Ba₅Mn₅O₁₄ in P3̄m1, no. 164 was studied in PBE+U, where its a equals 5.814 angstrom and its c-axis length equals 12.05 angstrom.
AlGaIn₆N₈ in P3m1, no. 156 ([0001] axis strained uniaxially by -1.5%) was studied in DFT (PBEsol), where its a equals 6.894 angstrom, its c-axis length equals 5.485 angstrom, its theoretical density equals 6.602 g/cm3, its nearest-neighbor distance averaged over all atoms equals 2.000 angstrom, its d_min(In–first shell) equals 2.121 angstrom and its longest In–X distance (X = first-shell neighbor) equals 2.166 angstrom.
Within DFT (PBE), Ge₃Si₂Sn in P3m1, no. 156 ((112̄0) biaxial strain, ε = -2.4%) is found to have an a of 4.030 angstrom, a c-axis length of 19.83 angstrom, a theoretical density of 4.587 g/cm3, a nearest-neighbor distance averaged over all atoms of 2.436 angstrom, a d_min(Sn–first shell) of 2.568 angstrom and a longest Sn–X distance (X = first-shell neighbor) of 2.631 angstrom.
Within DFT (PBEsol), As₅La₃Sc₂ in C2/m, no. 12 (at 6 GPa) is found to have an a of 13.29 angstrom, a cell length b of 4.048 angstrom, a c-axis length of 9.928 angstrom, a theoretical density of 6.280 g/cm3, a nearest-neighbor distance averaged over all atoms of 2.789 angstrom and a ⟨d⟩ from the As site to its 6 NNs of 2.862 angstrom.
NbSi₂Ta in R3̄m, no. 166 (at 12 GPa) was studied in r2SCAN meta-GGA, where its a equals 3.555 angstrom, its c-axis length equals 17.36 angstrom, its theoretical density equals 8.649 g/cm3, its nearest-neighbor distance averaged over all atoms equals 2.511 angstrom, its d_min(Si–first shell) equals 2.511 angstrom and its longest Si–X distance (X = first-shell neighbor) equals 2.512 angstrom.
Within r2SCAN meta-GGA, zinc-blende CdTe ([111] axis strained uniaxially by -1.2%) is found to have an a of 6.548 angstrom, a theoretical density of 5.680 g/cm3, a nearest-neighbor distance averaged over all atoms of 2.830 angstrom, a d_min(Te–first shell) of 2.830 angstrom, a longest Te–X distance (X = first-shell neighbor) of 2.837 angstrom and an average lateral strain of 0.353 %. In the lab, unstrained CdTe (F-43m) shows a = 6.481 Å. In the lab, unstrained CdTe (zincblende, F-43m) shows a density of 5.87 g/cm³.
NbSe₅Ta in Cmcm, no. 63 (at 3 GPa) was studied in r2SCAN meta-GGA, where its a equals 9.618 angstrom, its cell length b equals 11.13 angstrom, its c-axis length equals 9.625 angstrom, its theoretical density equals 4.311 g/cm3, its nearest-neighbor distance averaged over all atoms equals 2.397 angstrom and its d_min(Nb–first shell) equals 2.344 angstrom.
Within r2SCAN meta-GGA, Co₂InSb in P2₁, no. 4 ([001] axis strained uniaxially by +1.5%) is found to have an a of 4.943 angstrom, a cell length b of 4.924 angstrom, a c-axis length of 5.093 angstrom, a theoretical density of 9.519 g/cm3, a nearest-neighbor distance averaged over all atoms of 2.520 angstrom and a d_min(Co–first shell) of 2.490 angstrom.
Within DFT (PBEsol), magnetite (Fe₃O₄) in Fd3̄m, no. 227 (at 6 GPa) is found to have an a of 8.183 angstrom, a theoretical density of 5.614 g/cm3, a nearest-neighbor distance averaged over all atoms of 1.885 angstrom, a d_min(Fe–first shell) of 1.836 angstrom, a longest Fe–X distance (X = first-shell neighbor) of 2.009 angstrom and a relative volume change of -3.020 %. In the lab, Fe3O4 (Fd-3m) at ambient pressure shows a density of 5.2 g/cm³ (293 K). In the lab, Fe3O4 (inverse spinel, Fd-3m) at ambient pressure shows a = 8.396 Å.
Al₇MoPt₃W in P312, no. 149 was studied in DFT (PBE), where its a equals 4.976 angstrom, its c-axis length equals 8.549 angstrom, its theoretical density equals 9.544 g/cm3 and its nearest-neighbor distance averaged over all atoms equals 2.692 angstrom.
Gd₂Ge₂Pd₃ in Pmma, no. 51 was studied in PBE+U, where its a equals 9.598 angstrom, its cell length b equals 4.271 angstrom and its c-axis length equals 6.976 angstrom.
CGeSi₂ in P3m1, no. 156 was studied in DFT (PBEsol), where its a equals 3.378 angstrom, its c-axis length equals 18.05 angstrom, its theoretical density equals 3.933 g/cm3, its nearest-neighbor distance averaged over all atoms equals 2.052 angstrom, its d_min(Si–first shell) equals 1.893 angstrom and its longest Si–X distance (X = first-shell neighbor) equals 2.334 angstrom.
T2-Al₂C₂Mg ((0001) biaxial strain, ε = -1.2%) was studied in DFT (PBEsol), where its a equals 3.335 angstrom, its c-axis length equals 5.800 angstrom, its theoretical density equals 3.040 g/cm3, its nearest-neighbor distance averaged over all atoms equals 2.081 angstrom, its d_min(Mg–first shell) equals 2.474 angstrom and its longest Mg–X distance (X = first-shell neighbor) equals 2.797 angstrom. Experiment gives unstrained Al2C2Mg (P-3m1) a = 3.377, c = 5.807 Å (single crystal, single-crystal X-ray diffraction).
Within DFT (PBE), As₄Ga₅P in R3m, no. 160 ((0001) biaxial strain, ε = -1%) is found to have an a of 3.990 angstrom, a c-axis length of 49.55 angstrom, a theoretical density of 4.952 g/cm3, a nearest-neighbor distance averaged over all atoms of 2.441 angstrom, a d_min(P–first shell) of 2.387 angstrom and a longest P–X distance (X = first-shell neighbor) of 2.425 angstrom.
FeLiO₄S in Cmcm, no. 63 was studied in PBE+U, where its a equals 6.041 angstrom, its cell length b equals 8.681 angstrom and its c-axis length equals 6.062 angstrom.
Within PBE+U, BiCo₄NaO₇ in Cmc2₁, no. 36 is found to have an a of 6.357 angstrom, a cell length b of 10.86 angstrom and a c-axis length of 10.32 angstrom.
V2TaTiC4 in P2/c (-1.5% biaxial strain in the (100) plane) was studied in DFT (PBE), where its a equals 5.276 angstrom, its cell length b equals 5.982 angstrom, its c-axis length equals 5.174 angstrom, its theoretical density equals 8.150 g/cm3, its nearest-neighbor distance averaged over all atoms equals 2.095 angstrom and its d_min(V–first shell) equals 2.070 angstrom.
Within DFT (PBEsol), AgCo₂Cu₂ in C2/m, no. 12 ([001] axis strained uniaxially by +2%) is found to have an a of 8.102 angstrom, a cell length b of 3.443 angstrom, a c-axis length of 5.960 angstrom, a theoretical density of 9.635 g/cm3, a nearest-neighbor distance averaged over all atoms of 2.476 angstrom and a d_min(Co–first shell) of 2.430 angstrom.
Within DFT (PBEsol), AlGa₂InO₆ in R3, no. 146 (R3 chemical order, 100% hetero-pairs) is found to have an a of 5.079 angstrom, a c-axis length of 13.64 angstrom, a theoretical density of 6.169 g/cm3 and a nearest-neighbor distance averaged over all atoms of 1.937 angstrom.
CNNbTa in Cm, no. 8 (at 3 GPa) was studied in DFT (PBE), where its a equals 7.720 angstrom, its cell length b equals 2.995 angstrom, its c-axis length equals 5.186 angstrom, its theoretical density equals 11.19 g/cm3, its nearest-neighbor distance averaged over all atoms equals 2.226 angstrom and its d_min(Nb–first shell) equals 2.228 angstrom.
Within r2SCAN meta-GGA, MoN₃Ti₂ in Immm, no. 71 (at 4 GPa) is found to have an a of 2.970 angstrom, a cell length b of 4.248 angstrom, a c-axis length of 9.116 angstrom, a theoretical density of 6.749 g/cm3, a nearest-neighbor distance averaged over all atoms of 2.094 angstrom and a d_min(Ti–first shell) of 2.071 angstrom.
Within r2SCAN meta-GGA, Au₂Cl₆CsLi in I4̄m2, no. 119 is found to have an a of 7.336 angstrom, a c-axis length of 10.81 angstrom, a theoretical density of 4.263 g/cm3, a nearest-neighbor distance averaged over all atoms of 2.602 angstrom, a d_min(Cs–first shell) of 3.689 angstrom and a longest Cs–X distance (X = first-shell neighbor) of 3.754 angstrom.
Li2CeAs2 in P-3m1 was studied in DFT (PBE), where its a equals 4.276 angstrom, its c-axis length equals 6.844 angstrom, its theoretical density equals 4.656 g/cm3 and its nearest-neighbor distance averaged over all atoms equals 2.713 angstrom.
Within DFT-LDA, BaCuP in P6₃/mmc, no. 194 ([0001] axis strained uniaxially by +1%) is found to have an a of 4.078 angstrom, a c-axis length of 9.243 angstrom, a theoretical density of 5.784 g/cm3, a nearest-neighbor distance averaged over all atoms of 2.669 angstrom, a d_min(Ba–first shell) of 3.299 angstrom and a longest Ba–X distance (X = first-shell neighbor) of 3.299 angstrom. Measurements on unstrained BaCuP (P63/mmc) find a = 4.239 Å (X-ray diffraction).